Calculated properties

Formula, Space group, Method, Result, lab value
FeHO₂, Pm, r²SCAN+rVV10, volume 9.2 Å³ per atom, FeHO2 (Cmc21): volume = 9.31 Å³/atom (diffraction)
F₇RbW, R3, r²SCAN, density 4.31 g/cm³; cohesive energy 4.63 eV/atom, -